Calculated properties

At the r2SCAN+rVV10 level, tetragonal CaNi2Y (P4/mmm) shows an average volume per atom of 19.3 A^3/atom. According to HSE, rhombohedral AlLaNiPt (R3m) has an average volume per atom of 19.8 A^3/atom. According to PET-OMAD-S (machine-learned potential), cubic ordered Na0.25Li0.75Br (Pm-3m) has an average volume per atom of 21.6 A^3/atom. According to MACE-MPA-0 (machine-learned potential), SnPb3S3Se (R3m) has an average volume per atom of 27.4 A^3/atom. According to r2SCAN+D3(BJ), AgHS (Aem2) (+1.5% biaxial strain in the (100) plane) has an average volume per atom of 18.1 A^3/atom. At the GGA-PBEsol level, InGaAlP3 (P3m1) (+0.5% biaxial strain in the (0001) plane) shows an average volume per atom of 22.1 A^3/atom. At the r²SCAN level, rhombohedral lanthanum fluorosulfide (R-3m) shows an average volume per atom of 23.3 A^3/atom. As measured, LaSF (P4/nmm) has a volume of 18.96 Å³/atom (diffraction). At the GGA-PBEsol level, Ca2AuBi (Fm-3m) shows an average volume per atom of 26.2 A^3/atom. According to MACE-MPA-0+D3(BJ) (machine-learned potential), 27R-silicon carbide has an average volume per atom of 10.4 A^3/atom. Experimentally, SiC (R3m) has a volume of 10.34 Å³/atom (27-layer polytype, diffraction). According to GGA-PBEsol, tetragonal CLaMo2Si2 (P4/mmm) (+2.4% uniaxial strain along [110]) has an average volume per atom of 16.2 A^3/atom. At the HSEsol level, trigonal Hg2Se3Zn (P3m1) (at 4 GPa) shows an average volume per atom of 24.7 A^3/atom. According to HSE, tetragonal Ag4Cl5Na (I4/mmm) has an average volume per atom of 22.1 A^3/atom.